DFT results

According to DFT (PBEsol), AlGe2Sb (I-42d) (-0.8% biaxial strain in the (001) plane) has a calculated direct band gap of 0.269 eV. Experiment gives LaAuO3 (Pbcm) a volume of 15.02 Å³/atom (diffraction). According to r²SCAN+D3(BJ), LaAuO3 (No. 167) has an atomic volume of 14 Å^3/atom. According to SevenNet-l3i5 (machine-learned potential), Mo2Si3C5 (No. 160) has a K_0 of 224 GPa. According to DFT (PBEsol), YPt6Sb (No. 123) has a ΔE_f of -0.6 eV per atom. According to DFT (PBEsol), RbLi2YCl6 (R-3) (+3.6% shear strain between [0001] and [1-100]) has an energy relative to the unstrained structure of 0.624 meV/atom and a shear stress of 0.196 GPa. According to BEEF-vdW, Cu3Au-type VIr3 (remark: without LO-TO splitting) has a highest phonon wavenumber at q = 0 (without LO–TO splitting) of 176 cm⁻¹. According to DFT (PBEsol), TaMoCN (P-3m1) has a N(E) within ~0.2 eV of E_F of 0.231 states/eV per atom, a Hill-averaged shear modulus G_H of 231.2 GPa, a VRH Young's modulus of 566.5 GPa, a stiffness matrix element C11 of 572.3 GPa, a stiffness matrix element C12 of 200.8 GPa and a stiffness matrix element C13 of 194.2 GPa. According to DFT (PBEsol), CuGaSnSe4 (No. 82) (in the unit cell of CuAlSnSe4) (remark: without LO-TO splitting) has a highest phonon wavenumber at q = 0 (without LO–TO splitting) of 241 cm⁻¹. According to r²SCAN+D3(BJ), 2H-NbS2 (+3% strain along the [11-20] axis, no transverse cell relaxation) has a N(E) within ~0.2 eV of E_F of 0.940 states/eV per atom, an energy relative to the unstrained structure of 9.895 meV/atom and a uniaxial stress (tension positive) of 5.173 GPa. At the DFT (PBEsol) level, MgCdZnO3 (No. 8) shows a K_0 of 121 GPa. According to PET-OMat-S (machine-learned potential), Ag5Si (Amm2) has an atomic volume of 17 Å^3/atom. According to r2SCAN meta-GGA, CoRh7 (No. 225) (remark: not the ground state) has a calculated band-gap energy of 0.0 eV.